{"compound": "CsRbGeF4Br2", "space_group": "I-4m2", "method": "TM", "formation energy [eV atom⁻¹]": -2.32}
{"compound": "gold indium copper antimonide (Au2In2CuSb)", "space_group": "R3m, rhombohedral", "method": "PBEsol", "cell volume per atom [Å3/atom]": 21.8}
{"compound": "wolframite-type magnesium molybdate", "space_group": "P2/c, monoclinic", "system": "P = 6 GPa", "method": "r²SCAN", "d_max from Mo to its first coordination shell [angstrom]": 1.872, "relative volume variation [%]": -3.782}
{"compound": "PbThCs2SeS3", "space_group": "Pm, monoclinic", "method": "r²SCAN", "static relative permittivity": 19.6}
{"compound": "lithium magnesium gold selenide (LiMgAuSe2)", "space_group": "Pccm, orthorhombic", "method": "optB86b-vdW", "cell volume per atom [Å3/atom]": 22.1}
{"compound": "PtHfSSe3", "space_group": "P3m1, trigonal", "system": "biaxial ε∥ = +4.5%, (0001) plane", "method": "optB88-vdW", "cell volume per atom [Å3/atom]": 24.3}
{"compound": "intermetallic Sr2PtPd3", "space_group": "R-3m, rhombohedral", "method": "vdW-DF3-opt2", "mean density of states in a window of roughly ±0.2 eV centred on EF [states/eV per atom]": 0.541}
{"compound": "BaSnF6 (barium hexafluorostannate)", "space_group": "Fm-3m, cubic", "system": "(001)-plane biaxial strain: +1.6%, cell clamped out of plane", "method": "HSE06", "remark": "without LO-TO splitting", "ω_max(Γ) [1/cm]": 588}
{"compound": "beryllium magnesium zinc telluride (BeMg2ZnTe4)", "space_group": "P-42m, tetragonal", "method": "r2SCAN0", "excess enthalpy over a mechanical mixture of P-43m BeZn3Te4 and P-43m BeMg3Te4 [meV/atom]": 10.68}
{"compound": "Sc6Sb2PS3", "space_group": "C2/m, monoclinic", "method": "PET-OMAD-S (machine-learned potential)", "cell volume per atom [Å3/atom]": 19.7}
{"compound": "PbLi2GeTe3Se", "space_group": "Cm, monoclinic", "method": "DD-r2SCANH", "theoretical band-gap energy [eV]": 1.73}
{"compound": "TaCu3Se3Te", "space_group": "R3m, rhombohedral", "method": "PET-OMAD-S+D3(BJ) (machine-learned potential)", "elastic constant C44 [GPa]": 30.63, "ν (Hill average)": 0.257, "longitudinal sound speed in the polycrystalline material [km/s]": 3.272, "aggregate shear-wave velocity VS [km/s]": 1.873, "elastic Debye temperature θD [K]": 224.0}
{"compound": "WTaRh6", "space_group": "P-6m2", "method": "r2SCAN+SOC", "mean density of states in a window of roughly ±0.2 eV centred on EF [states/eV per atom]": 0.624}
{"compound": "AlGaIn2As3P", "space_group": "Cm, monoclinic", "method": "HSE06", "highest Gamma-point phonon wavenumber of the calculated cell [1/cm]": 355.3, "excess enthalpy over a mechanical mixture of Cm In2GaAlAs4 and Cm In2GaAlP4 [meV/atom]": 4.896}
{"compound": "intermetallic ZrZn2", "space_group": "P63/mmc, hexagonal", "measured": "ZrZn2 (Fd-3m): formation enthalpy -148 kJ/mol, or -0.512 eV/atom (298 K)", "method": "WC", "formation energy [eV atom⁻¹]": -0.22}
{"compound": "Na2CaCd2Te4", "space_group": "C2/m", "method": "PBEsol", "remark": "without LO-TO splitting", "ω_max(Γ) [1/cm]": 200}
{"compound": "InP (indium phosphide)", "system": "+1.8% [001]/[110] shear strain", "method": "vdW-DF-cx", "strain energy [meV/atom]": 1.056, "σ_shear [GPa]": 0.724}
{"compound": "tantalum tungsten molybdenum phosphide (Ta2WMoP4)", "space_group": "Amm2, orthorhombic", "method": "LDA", "mean density of states in a window of roughly ±0.2 eV centred on EF [states/eV per atom]": 0.380}
{"compound": "PbSi3CGe3", "space_group": "R3m, rhombohedral", "method": "PET-OMat-S (machine-learned potential)", "cell volume per atom [Å3/atom]": 21.2}
{"compound": "cadmium mercury zinc telluride (CdHg2ZnTe4)", "space_group": "R3m, rhombohedral", "method": "PBEsol", "elastic constant C44 [GPa]": 13.76, "ν (Hill average)": 0.341, "longitudinal sound speed in the polycrystalline material [km/s]": 3.036, "aggregate shear-wave velocity VS [km/s]": 1.493, "elastic Debye temperature θD [K]": 156.0}
{"compound": "sodium mercury indium telluride (Na3Hg2In3Te8)", "space_group": "P-4, tetragonal", "method": "SCAN+rVV10", "electron effective mass [m0]": 0.11}
{"compound": "ScZrCu2", "space_group": "P4mm", "method": "HSE06", "bulk modulus B0 [GPa]": 96}
{"compound": "NiAs-type AlAs", "space_group": "P63/mmc", "system": "+2.4% biaxial strain in the (0001) plane", "measured": "unstrained AlAs (zinc blende, F-43m): highest zone-centre phonon 363 cm⁻¹ (Raman)", "method": "PET-MAD-S 1.6 (machine-learned potential)", "remark": "without LO-TO splitting", "ω_max(Γ) [1/cm]": 393}
{"compound": "calcium molybdenum oxide (CaMo2O5)", "space_group": "P21/m, monoclinic", "system": "(100)-plane biaxial strain: +3%, cell clamped out of plane", "method": "PET-MAD-S 1.6 (machine-learned potential)", "strain energy [meV/atom]": 20.37, "mean in-plane stress (negative in compression) [GPa]": 7.616}